HSE06+D3 run on samarium oxyiodide in P4/nmm (remark: 4f levels left out) finished: calculated bandgap energy = 4.56 eV
r2SCAN run on Co6 Ge2 Si1 in Amm2, dilute Ga impurity finished: solution energy of Ga on the Ge site = -0.34 eV, ΔH_sol(Ga on Ge site) at saturation = 0.03 eV, relaxation volume of Ga on the Ge site = 0.5 Å^3
LDA run on L21 Ni2ZrGa finished: E_f = -0.58 eV/atom
HSEsol run on Cs16 Cu15 Na1 Se16 in C2/m finished: volume = 32.9 Å^3/atom
HSE06 run on Ca4CdSe5 in R3m finished: calculated bandgap energy = 2.52 eV
r2SCAN run on Ba1 Mg17 Y1 in R3m finished: volume = 25.1 Å^3/atom
r2SCAN+rVV10 run on body-centered cubic barium(110) surface finished: surface energy = 0.41 J/m²
r2SCAN+D4 run on Sb2 Se2 Te1 in R-3m finished: energy barrier for interlayer sliding = 2.53 meV Å⁻², energy barrier for interlayer sliding at the more resistant gap if two exist = 2.53 meV Å⁻²
r2SCAN+U run on Ca1 O8 V4 in C2/m finished: E_f = -2.61 eV/atom
r2SCAN+rVV10 run on AgInTe2 in P-4m2 finished: volume = 33.4 Å^3/atom; vs expt.: AgInTe2 (I-42d): volume = 33.02 Å³/atom (diffraction)
GW (G₀W₀@r2SCAN) run on magnesium cyanamide in R-3m finished: calculated bandgap energy = 6.73 eV
HSE06 run on O5 Ra2 W1 in Pnma finished: calculated minimum direct band gap = 4.29 eV
r2SCAN+DMFT at 600 K with a fixed double counting run on Fe3 Sc2 Si1 in P63/mmc, double counting: fixed, kelvin: 600 finished: share of the density of states projected onto magnetic ions at the poorer gap edge in dynamical mean-field theory (0 if there is no gap or a wide band sets it) = 0.00 %
r2SCAN run on CrB-type niobium monoboride(010) surface finished: surface energy = 3.45 J/m²
G0W0 with spin-orbit coupling run on Br2 F1 K1 Sn1 in P21/m finished: calculated bandgap energy = 4.69 eV
r2SCAN run on Hf1 Mo1 Ni6 in Pmm2 finished: E_f = -0.24 eV/atom
band alignment (HSE06, as a correction to r2SCAN) run on Fe1 Nd3 O6(110) surface in Cmc21 (remark: 4f levels left out) finished: ΔEc relative to InP (HSE06) = 2.91 eV, HSE06 valence band offset (hole barrier) from InP = 0.01 eV, limiting energy barrier from InP at the lowest-energy facet with the HSE06 hybrid functional = 0.01 eV
r2SCAN run on N6 Ta1 Zr5 in C2/m finished: B0 = 277 GPa
r2SCAN run on Cr1 O64 Si31 in C2 finished: density = 2.34 g/cm^3, decomposition energy (negative if stable) = 20 meV per atom, cohesive energy = 6.41 eV/atom
r2SCANh run on Ga31 Ho1 O48 in P1 finished: density = 6.83 g/cm^3, decomposition energy (negative if stable) = 95 meV per atom
r2SCAN run on In1 Ru2 V1 in P4/mmm finished: surface energy γ of the lowest-energy face in its most stable termination = 1.03 J/m², work function of the most stable termination of the lowest-energy surface = 4.05 eV
HSE06, as a correction to r2SCAN+U+rVV10 run on manganese aluminate spinel(100) surface in Fd-3m finished: HSE06 ionization potential = 5.65 eV, electron affinity χ of the lowest-energy surface calculated with HSE06 = 1.04 eV
the study of a defect (r2SCAN, against HSE06's band edges) run on Ba1 Ca1 Si1 in Pnma, phosphorus in an interstitial position finished: E_form (mid-gap Fermi level, growth conditions favoring the defect) = 2.09 eV, midgap interstitial formation energy E_form relative to the elemental phase = -0.56 eV
r2SCAN, from the Fermi surface run on hexagonal PuAl3 in P63/mmc finished: mean plasma frequency = 1.36 eV
r2SCAN+rVV10 run on Cd2 Se1 Te3 Zn2 in C2, silicon in an interstitial position finished: Si–host binding energy for a single guest atom = -3.15 eV, partial atomic volume of a single added Si atom = 30.5 Å^3, Δμ_tot of the cell upon incorporation of a single Si atom = 0.00 μB
r2SCAN run on Bi4O4Te3 in Amm2 finished: E_f = -0.75 eV/atom
HSE06+D3 run on Cu2 Ge1 Mg1 Te4 in I-42m finished: calculated bandgap energy = 1.01 eV
a hydrogen-like model (on r2SCAN's band mass) run on Ba2 Ca1 O3 in P-3m1, copper in an interstitial position (remark: a hydrogen-like estimate) finished: donor CTL below the CB minimum = 0.01 eV
r2SCAN run on MgMnO3 in R-3 finished: E_f = -2.46 eV/atom
r2SCAN, over all directions run on Cd1 Ga2 Se2 in R-3m finished: effective mass of electrons = 0.19 m₀
r2SCAN run on Al1 As1 Mg2 N4 in P1 finished: net spin moment = 0.00 μB/atom
r2SCAN+rVV10 run on Ir2Pt in P-3m1 finished: shear modulus μ = 172 GPa, elastic modulus (E) = 442 GPa